DFT results

A sheet of SnGeS2Se2 was studied in DFT (PBEsol), where its computed lowest direct bandgap equals 0.425 eV. Within DFT (PBE), AlFeBi2O6 (space group R3) (+2.4% uniaxial strain along [1-100]) (remark: not the ground state; doubtful) is found to have a length of lattice vector c of 13.99 Å and a d_max from Bi to its first coordination shell of 2.786 Å. Within SevenNet-l3i5 (machine-learned potential), AgCo (space group P-6m2) is found to have an incompressibility of 136 GPa. Within DFT (PBEsol), CdY2Se4 (space group P3m1) (at 1.5 GPa) is found to have a lattice parameter a of 4.603 Å, a length of lattice vector c of 12.02 Å, a mass per unit volume of 4.562 g/cm^3 and a mean NN distance of 2.612 Å. Within DFT (PBE), In3P2Sb (space group P3m1) is found to have an atomic volume of 30 A^3/atom. K2NiF4-type strontium orthotitanate (at 6 GPa) was studied in GLLB-SC (remark: doubtful), where its directional harmonic mean hole mass ⟨1/mh*⟩⁻¹ equals 2.234 m_0. Within PET-OMAD-S+D3(BJ) (machine-learned potential), GaIn2AsSb2 (space group Imm2) is found to have an incompressibility of 52 GPa. Within DFT (PBEsol), OsMgO3 (space group R-3) (remark: doubtful) is found to have an atomic volume of 10 A^3/atom. Within SevenNet-l3i5 (machine-learned potential), WC-type VN (space group P-6m2) (+2% uniaxial strain along [1-100]) is found to have a softest optical mode frequency at q = 0 (negative if unstable) of 443.5 cm⁻¹. Within r2SCAN meta-GGA, Mn2Co3Li7O12 (space group C2/m) is found to have a highest spin moment of any atom of 2.860 μB. Within r²SCAN+rVV10, TiSnS2Se2 (space group P2/m) is found to have an atomic volume of 23 A^3/atom. Within DFT (PBE), spinel magnesium scandium selenide is found to have a computed lowest direct bandgap of 1.092 eV. When it is measured, the band gap is 2.3 eV (powder, optical absorption).